Computed values

intermetallic Ti₂CuAl (space group P2₁/m)
functional: PET-OMat-S (machine-learned potential)
atomic volume: 15.4 Å³ per atom

intermetallic YbPd₅ (space group P6/mmm)
functional: SevenNet-0 (machine-learned potential)
atomic volume: 18.2 Å³ per atom

SrAcO2I (space group I4mm), Te substituting for I, 1 in 5
functional: LDA
net μ_spin per cell: 1 μ_B
maximum local spin moment: 0.372 μ_B

LaBiO₂Te (space group P2₁/m)
functional: HSE06
atomic volume: 23.1 Å³ per atom

Ga₂Al₆As₅Sb₃ (space group Cm), neutral Ga-site vacancy (V_{Ga}) (next to 2 As and 2 Sb), supercell size: 32 atoms, reference: pure elements
functional: LDA
remark: doubtful: it includes the strain energy of another functional's geometry
defect formation energy: 2.79 eV

SrCoAsO₆(112̄0) surface (space group P312), slab thickness = 7.3 Å
functional: HSE06
calculated bandgap: 1.99 eV

potassium aluminum niobium oxide KAl₂NbO₆ (space group C2/c)
functional: LDA
calculated bandgap: 4.02 eV

intermetallic V₂Mo₁₃(010) surface (space group P1̄), slab thickness = 12.7 Å
functional: HSE06
remark: doubtful: it includes the strain energy of another functional's geometry
surface energy: 3.41 J/m2

scandium palladium silicide ScPd₅Si (space group P4/mmm), Si-site Pb (Pb_{Si}), site fraction 1/4
functional: r2SCAN
unit-cell parameter a: 3.993 Å
c-axis length: 7.042 Å
mean dopant-site bond length (CN = 8): 2.619 Å
relative change in volume per atom: 3.760 %

intermetallic Cu₁₀AlZn₃Ga₂ (space group Amm2)
functional: PBEsol
remark: doubtful: the cell and its end members may not have kept one structure
excess enthalpy over a mechanical mixture of I4/mmm Cu₅Zn₂Ga and I4/mmm Cu₅Al₂Ga: -1.931 meV atom⁻¹

intermetallic Ag₃Sn₄(001) surface (space group C2/m), slab thickness = 11.1 Å
functional: r2SCAN
calculated bandgap: 0.00 eV

Cu₄Cd₂TiSnSe₄Te₄ (space group Amm2)
functional: r2SCAN
atomic volume: 26.7 Å³ per atom

GaAl3N4 (space group I-42m), C substituting for N, 1 in 20
functional: r2SCAN
net μ_spin per cell: 1 μ_B
maximum local spin moment: 0.437 μ_B

tantalum niobium tungsten sulfide TaNb₂WS₈ (space group Pmm2), S-site Sb (Sb_{S}) (next to 1 Nb and 2 Ta), site fraction 1/16
functional: GAM
D(E) averaged from about 0.4 eV below to about 0.4 eV above EF: 0.510 states/eV per atom

CaAl2Si2-type BaMg₂As₂(112̄0) surface (space group P3̄m1), slab thickness = 11.2 Å
functional: LDA
electron affinity: 2.87 eV

ZrSnO4 (space group I41md)
functional: HSE06
calculated bandgap: 4.11 eV

potassium copper vanadium selenide K₂CuVSe₄ (space group Fddd)
functional: HSE06
calculated bandgap: 1.93 eV

intermetallic VFe₁₄Ir (space group Cmmm)
functional: r2SCAN
remark: doubtful
unit-cell parameter a: 5.773 Å
b: 8.221 Å
c-axis length: 8.133 Å

lanthanum copper sulfide LaCuS₂ (space group Pnma)
functional: HSE06
atomic volume: 23.6 Å³ per atom
experiment: LaCuS2 (P21/c): volume = 20.70 Å³/atom (diffraction)

intermetallic Sc₂FeCo₃ (space group P6₃/mmc)
functional: HSE06
D(E) averaged from about 0.4 eV below to about 0.4 eV above EF: 0.431 states/eV per atom
spin polarisation of the electronic states near the Fermi level: -23.65 %
maximum local spin moment: 2.945 μ_B

LaScH₂I₄ (space group C2/m)
functional: rVV10
atomic volume: 27.2 Å³ per atom

K₂B₄BiPO₁₂ (space group P1̄)
functional: SevenNet-0 (machine-learned potential)
polycrystalline shear wave velocity: 2.985 km/s
Debye temperature derived from elastic moduli: 426.1 K

hafnium zirconium chromium nitride HfZr₂Cr₂N₅ (space group C2/m), (010)-oriented surface, slab thickness = 8.9 Å
functional: r2SCAN
work function φ: 2.61 eV

intermetallic FeCo₅Al₄ (space group P4/mmm)
functional: PBEsol
net spin moment: 0.51 μB per atom